First-principles data

Experiment gives Pt (Fm-3m) a = 3.924 Å (fcc) and a density of 21.4 g/cm³ (at STP). PBE gives face-centered cubic Pt a lattice parameter a of 3.968 Å, a density of 20.75 g/cm³, a mean nearest-neighbour distance of 2.806 Å and an avg. distance from Pt to its 12 NNs of 2.806 Å.

rev-vdW-DF2 predicts that Sn4SSeTe2 in Pm has a cell volume per atom of 29.2 A^3/atom.